r2SCAN+D4 predicts that Hf3Se2 (P63/mmc, No. 194) has a mean atomic volume of 20 Å³ per atom. HSE06 hybrid DFT predicts that FeGeSbO6 (P-31c, No. 163) has a mean atomic volume of 10 Å³ per atom. r2SCAN+rVV10 predicts that La4Sn2O (I4/mmm, No. 139) has a mean atomic volume of 30 Å³ per atom. optB86b-vdW gives PdAu2Te6 (P-31m, No. 162) a mean atomic volume of 26 Å³ per atom. r2SCANh predicts that Li2NiO2 (P-3m1, No. 164) has a mean atomic volume of 8 Å³ per atom. Experiment gives Li2NiO2 (Immm) a volume of 9.39 Å³/atom (diffraction). r2SCAN+rVV10 predicts that BiInTe (Pnma, No. 62) has a mean atomic volume of 35 Å³ per atom. r2SCAN meta-GGA predicts that HfTiCu (P4/nmm) has a mean atomic volume of 17 Å³ per atom. r2SCAN meta-GGA predicts that BiMoO4 (P21/c, No. 14) has a mean atomic volume of 14 Å³ per atom. HSE06 hybrid DFT gives BaSb2O6 (P-31m) a mean atomic volume of 16 Å³ per atom. When it is measured, the volume is 15.59 Å³/atom (294 K, diffraction). r2SCANh gives Lu6ZnIn5O18 (Cm, No. 8) a mean atomic volume of 13 Å³ per atom. r2SCAN+rVV10 predicts that Zn2InSb5 (Cm) has a mean atomic volume of 27 Å³ per atom. r2SCAN meta-GGA gives La5Si3 (I4/mcm, No. 140) a mean atomic volume of 28 Å³ per atom. Measurements on it find a volume of 28.05 Å³/atom (diffraction).